First-principles data

Cu2Ti3O7 (P-1, no. 2) by r2SCAN -> bulk modulus B 105 GPa
beta-tellurium dioxide (Pbca, no. 61) by r2SCAN -> bulk modulus B 28 GPa [expt.: bulk modulus = 51.3 GPa (orthorhombic)]
Fe15O16 (P-1, no. 2) by r2SCAN+U+rVV10 -> bulk modulus B 147 GPa
CuReO4 (copper(I) perrhenate) (Fd-3m, no. 227) by r2SCAN -> bulk modulus B 90 GPa [expt.: CuReO4 (I41cd): bulk modulus = 26 GPa (295 K, synchrotron X-ray diffraction in a diamond anvil cell with helium)]
Ca3MoO6 (P2_1/c, no. 14) by r2SCAN -> bulk modulus B 130 GPa
In3Al3SiS8 (P4222) by r2SCAN+rVV10 -> bulk modulus B 33 GPa
LiFeVO4 (Cmcm, no. 63) by r2SCAN+U -> bulk modulus B 104 GPa
Ni9CdInSnN3 (Amm2, no. 38) by r2SCAN -> bulk modulus B 203 GPa
Ag2Ta4O11 (C2/c, no. 15) by r2SCAN -> bulk modulus B 189 GPa
PdAuBi3 (Pm, no. 6) by r2SCAN+rVV10 -> bulk modulus B 69 GPa
La5In3O (I4/mcm, no. 140) by r2SCAN -> bulk modulus B 46 GPa
Cd2GeTe4 (P-42m) by r2SCAN+rVV10 -> bulk modulus B 32 GPa
Sr3Cu2F12 (Ia-3d) by r2SCAN -> bulk modulus B 48 GPa
Zr4Si5Se3 (P4mm) by PBEsol -> bulk modulus B 118 GPa
Sc15VReRu8Pt7 (R3m, no. 160) by PBEsol -> bulk modulus B 165 GPa
Mn9Pt2B8 (I-4m2, no. 119) by r2SCAN -> bulk modulus B 226 GPa